According to optB86b-vdW, half-Heusler HfNiSn [F-43m] has an elastic constant C33 of 254 GPa, an elastic constant C44 of 75.7 GPa and an elastic constant C66 of 75.7 GPa.
According to PBEsol, Ba3Ta2Se9 [P21/c] has a volume of 28 Å³ per atom. In the lab, it shows a volume of 28.37 Å³/atom (273 K, diffraction).
According to PBE0, CsCl-type TlBr (geometry: r2SCAN-rVV10) has a theoretical band gap of 3.1 eV. As measured, it has a band gap of 2.68 eV (CsCl type).
According to RPBE, KLuW2O8 [C2/c] has a theoretical least direct gap of 3.73 eV.
According to PBE, pseudowollastonite-type SrSiO3 has a formation energy of -3.0 eV per atom. As measured, it has a formation enthalpy of -3.3868 eV/atom (298 K).
According to r2SCAN0, cubic RuSe2 has a formation energy of -0.8 eV per atom. Experimentally, it has a formation enthalpy of -162.1 kJ/mol (298.15 K, static decomposition pressures).
At the DD-r2SCANH with spin-orbit coupling level, ZnTe [F-43m] (on the r2SCAN+rVV10 structure) shows a theoretical least direct gap of 2.29 eV. Experimentally, it has a band gap of 2.26 eV (bulk).
According to r2SCAN+rVV10, BiCdO2Cl [P21/m] has a volume of 19 Å³ per atom. Experiment gives it a volume of 18.65 Å³/atom (293 K, diffraction).
At the HSE06+D3 level, spinel CdCr2S4 (remark: D3 may have made this false) shows a volume of 19 Å³ per atom. In experiments on CdCr2S4 (Fd-3m), the volume is 19.05 Å³/atom (diffraction).
According to optB86b-vdW, cubic double perovskite Ba2MgWO6 has a lattice constant a of 8.111 Å. In experiments on it, a = 8.112 Å (single crystal, 300 K, single-crystal X-ray diffraction).
According to revPBE+D3, NdScO3 [Pnma] has a lattice constant a of 5.799 Å, a lattice constant b of 8.018 Å and a lattice constant c of 5.573 Å. As measured, it has a = 5.777, b = 8.007, c = 5.581 Å (diffraction, on the paper's own axes).
At the revPBE+D3 level, CaZn2N2 [P-3m1] shows a formation energy of -0.5 eV per atom.
According to revPBE, hexagonal close-packed Tm (remark: 4f moments left out) has a spin moment of Tm of 0.00 μB. Measurements on it find an ordered moment of 7 μB (hexagonal, for Tm, neutron diffraction).
At the RPBE level, Rb4Ge(P2S6)2 [C2/c] shows a lattice constant a of 13.850 Å, a lattice constant b of 8.763 Å, a lattice constant c of 25.257 Å and a cell angle β of 104.37 degrees.
At the HSE06 level, CaAlSiN3 [Cc] (on the r2SCAN structure) shows a theoretical least direct gap of 4.76 eV. Measurements on CaAlSiN3 (orthorhombic, Cmc21) find a band gap of 4.91 eV.
According to vdW-DF2, CsCl-type ScRh has a lattice constant a of 3.294 Å. Experiment gives ScRh (Pm-3m) a = 3.206 Å (CsCl type).